Compound  Symmetry  System  Method  Average volume per atom [Å³ per atom]  lab value
GaAl3N3As  Pm  uniaxially strained by -0.8% along [100]  DFT (PBEsol)  13  -
Pt (platinum)  Cmcm  -  DFT (PBEsol)  15  Pt (Fm-3m): volume = 15.09 Å³/atom (diffraction)
BaCdIn3  I-4m2  -  DFT (PBEsol)  28  -
NiSn  P6_3/mmc  -  BEEF-vdW  18  volume = 18.18 Å³/atom (diffraction)
Al6PAs2Sb3  P3m1  -  r2SCAN+D4  25  -
La2PdAl6  P-3m1  -  r2SCAN meta-GGA  21  -
BeZn3SeTe3  Pmm2  -  PET-OMat-S (machine-learned potential)  26  -
InSiS3  P-31m  (0001)-plane biaxial strain: +1%  DFT-LDA  21  -